crystal  space group  case  measured  functional  result
Fe5Ni4  I4/mmm  -  -  DFT (r2SCAN)  shear modulus 66 GPa; Young's modulus 177 GPa
Bi4Pb7Se13  C2/m  -  density 8.06 g/cm³ (monoclinic, single crystal, 100 K, calculated from X-ray cell, X-ray diffraction)  r2SCAN+rVV10  density 7.87 g/cm³; energy above competing phases 6 meV/atom; cohesive energy 3.36 eV/atom
Fe3IrSi4  R3  -  -  r2SCAN+DMFT at 600 K with a fixed double counting, paramagnetic  paramagnet's gap by DMFT 0.0 eV; instantaneous local moment by DMFT 1.613 μB; lasting local moment by DMFT 0.39 μB
Ni3O9Sr4  P321  double counting: following, kelvin: 600  -  r2SCAN+DMFT at 600 K, paramagnetic  paramagnet's gap by DMFT 1.7 eV; paramagnet's largest lasting local moment along one axis by DMFT 1.90 μB; largest instantaneous local moment along one axis by DMFT 1.92 μB
AlO6TeY  P-31c  -  -  DFT (r2SCAN)  formation energy -2.60 eV/atom
half-Heusler AuScSn  -  -  -  DFT (r2SCAN)  formation energy -0.85 eV/atom
CaF8Sb2  C2/m  -  -  diffusion Monte Carlo on cohesion (with LDA's fixed nodes)  cohesive energy by diffusion Monte Carlo 4.21 eV per atom
rutile GeO2  -  -  band gap 4.68 eV (rutile, 10 K, optical absorption)  hybrid DFT (HSE06)  computed band gap 3.74 eV
O6ScSr2Ta  P2_1/c  -  -  diffusion Monte Carlo on cohesion (with LDA's fixed nodes)  cohesive energy by diffusion Monte Carlo 6.68 eV per atom
NaBaAlH6  F-43m  -  -  DFT (r2SCAN)  volume 12.6 Å³/atom
IrO4Sc  P2/c  double counting: following, bands: r2scan, kelvin: 600  -  r2SCAN+DMFT at 600 K  magnetic ions' share of the states at the poorer edge of the gap by DMFT, taken as 0 if there is no gap or a wide band sets it 0.00 %
CeCoSi3  I4mm  -  -  DFT (PBEsol)  net magnetic moment 0.00 μB/atom
Ba3Ga3NbO14Si2  P321  -  -  DFT (r2SCAN)  net magnetic moment 0.00 μB/atom
As2CuGa3Se2  P-4m2  -  -  r2SCAN+rVV10  shear modulus 38 GPa; Young's modulus 98 GPa
Ti2CdC  P63/mmc  -  -  r2SCAN+DMFT at 600 K with a fixed double counting, paramagnetic  paramagnet's gap by DMFT 0.0 eV; mass enhancement by DMFT 1.11; electronic heat capacity coefficient γ by DMFT, per formula unit 4.6 mJ/(mol K²); largest instantaneous local moment along one axis by DMFT 1.56 μB; paramagnet's largest lasting local moment along one axis by DMFT 0.06 μB
PbPdZr  P6_3/mmc  -  -  r2SCANh  volume 20.0 Å³/atom
Mg2O7V2  C2/m  -  Mg2O7V2 (P-1): volume 12.13 Å³/atom (diffraction)  DFT (r2SCAN)  volume 12.0 Å³/atom
Cs2TeO4  Pnma  -  -  DFT (r2SCAN)  shear modulus 7 GPa; Young's modulus 19 GPa
Cu2HgBr4  I-42m  -  -  hybrid DFT (HSE06)  computed band gap 1.51 eV
Be5NbRh6  Immm  -  -  derived from VASP (r2SCAN) and from the RPA on formation and cohesion (on r2SCAN's orbitals)  excess of the RPA's formation energy over the functional's 0.03 eV per atom
Ba4Bi2O9  P6_3/mmc  -  -  GW (G₀W₀@r2SCAN)  computed band gap 3.91 eV
BCa3N3  P4/mmm  -  -  r2SCAN+rVV10  density 2.85 g/cm³; energy above competing phases -61 meV/atom; cohesive energy 5.22 eV/atom
monoclinic Ga2S3  Cc  -  -  derived from DFT (r2SCAN)  band gap of the r2SCAN run from which G0W0 starts 2.30 eV
Fe6Ga  R-3m  -  -  DFT (r2SCAN)  largest atomic moment 2.77 μB; magnetisation 2.13 T; size of the spin polarisation at Fermi level 22 %; lead of parallel spins over the best other order 68 meV per magnetic atom